First-principles data

[r²SCAN+rVV10] W4Se5Te3 (Cm): theoretical Eg = 0.91 eV
[HSE06 hybrid DFT] GeTiO4 (P-3m1, #164), P-3m1 site ordering, fraction of unlike pairs = 62%: theoretical Eg = 4.91 eV
[r2SCAN meta-GGA] I2O5 (P21/c), -3% biaxial strain in the (010) plane: a = 10.71 angstrom, lattice parameter b = 5.184 angstrom, c lattice constant = 7.988 angstrom, calculated density = 5.236 g/cm3, average nearest-neighbor distance ⟨dNN⟩ = 1.818 angstrom, shortest O–neighbor distance in the first coordination shell = 1.776 angstrom [measured: I2O5 (P21/c): a = 11.036, b = 5.063, c = 8.135 Å (diffraction, on the paper's own axes); unstrained I2O5 (P21/c): density 4.98 g/cm³ (298 K)]
[DFT (PBEsol)] MnNiF4 (Cmmm): heat of formation = -1.98 eV/atom
[DFT (PBE)] Sn2Si3Ge5 (Imm2, #44), (001) biaxial strain, ε = +1%: maximum distance from Ge to its first-shell neighbors = 2.688 angstrom, strain perpendicular to the (001) plane = -0.747 %
[DFT (PBEsol)] cubic SRO: net magnetic moment μ = 0.28 μB per atom [measured: SrRuO3 (GdFeO3-type orthorhombic perovskite, Pnma): saturation moment per atom 0.32 μB (approximate)]
[rev-vdW-DF2] NbW2CN2 (Cm), +1.5% biaxial strain in the (001) plane, other dimensions held: mean density of states in a window of roughly ±0.2 eV centred on EF = 0.319 states/eV per atom, energy relative to the unstrained structure = 12.46 meV per atom, average in-plane stress (tensile positive) = 12.20 GPa
[r2SCAN meta-GGA] α-AlF3 (R-3c): static dielectric constant ε0 = 4.8 [measured: static permittivity 6]
[TPSS] HfCoPtSi2 (I-4m2) (remark: doubtful: it includes the strain energy of another functional's geometry): heat of formation = -0.77 eV/atom
[DFT (PBEsol)] cinnabar-type mercury telluride, (0001) biaxial strain, ε = +2.25%: lowest Γ-point phonon frequency excluding acoustic modes (imaginary reported as negative) = 20.69 cm⁻¹
[HSE06@PBE] Al2AsSb (R3m, #160), under uniaxial strain of -4.5% in the [0001] direction, other dimensions fixed: theoretical min. direct gap = 1.159 eV
[PET-OMAD-S (machine-learned potential)] Na5Cl3I2 (C2/m), +1% biaxial strain in the (001) plane, other dimensions held: energy relative to the unstrained structure = 0.768 meV per atom, average in-plane stress (tensile positive) = 0.456 GPa
[DFT (PBE)] MgZnSi2O6 (R3, #146): electron effective mass m* = 0.39 m0
[DFT (PBEsol)] ScInN2 (P3m1), -3% biaxial strain in the (0001) plane (remark: without LO-TO splitting): top zone-centre optical mode = 590 cm⁻¹
[EAM (force field)] Ni3Cu3Al2 (P-4m2, #115): bulk modulus B = 62 GPa
[DFT (PBEsol)] zinc-blende gallium nitride (F-43m, #216): static dielectric constant ε0 = 10.5 [measured: static permittivity 9.3 (zincblende)]
[revPBE] InCo2Sb (P-6m2, #187): net magnetic moment μ = 0.42 μB per atom
[DFT (PBEsol)] Na2Cu2MoO6 (C2): heat of formation = -1.38 eV/atom
[DFT (PBEsol)] cadmium metastannate (CdSnO3) (C2/m, #12), (100) biaxial strain, ε = +2.4%: a = 11.82 angstrom, lattice parameter b = 3.335 angstrom, c lattice constant = 7.515 angstrom, calculated density = 6.547 g/cm3, average nearest-neighbor distance ⟨dNN⟩ = 2.063 angstrom, shortest O–neighbor distance in the first coordination shell = 2.012 angstrom [measured: unstrained CdSnO3 (perovskite type, Pnma): density 7.615 g/cm³ (X-ray cell volume)]
[r2SCAN meta-GGA] AgCuNiAl (F-43m, #216): mean density of states in a window of roughly ±0.2 eV centred on EF = 0.396 states/eV per atom, average Fermi velocity = 8.548 10⁵ m/s
[DFT (PBE)] Ti3Ru2Al3 (Pmm2): a = 3.176 angstrom, lattice parameter b = 4.344 angstrom, c lattice constant = 8.730 angstrom, calculated density = 5.882 g/cm3, average nearest-neighbor distance ⟨dNN⟩ = 2.624 angstrom
[DFT (PBEsol)] MnP-type FeP (Pnma), +3% biaxial strain in the (010) plane, other dimensions held (remark: doubtful): mean density of states in a window of roughly ±0.2 eV centred on EF = 0.202 states/eV per atom
[MACE-MPA-0 (machine-learned potential)] indium nitride (InN), (11-20) biaxial strain, ε = -2.4%: energy relative to the unstrained structure = 10.85 meV per atom, average in-plane stress (tensile positive) = -4.428 GPa
[SevenNet-0 (machine-learned potential)] GaAlB2N4 (P3m1, #156): elastic stiffness coefficient c44 = 101.2 GPa, νH = 0.308, empirically predicted hardness HV = 17.18 GPa, longitudinal wave velocity of the polycrystalline aggregate = 9.792 km/s, polycrystalline shear wave velocity = 5.162 km/s, Debye temperature derived from elastic moduli = 842.8 K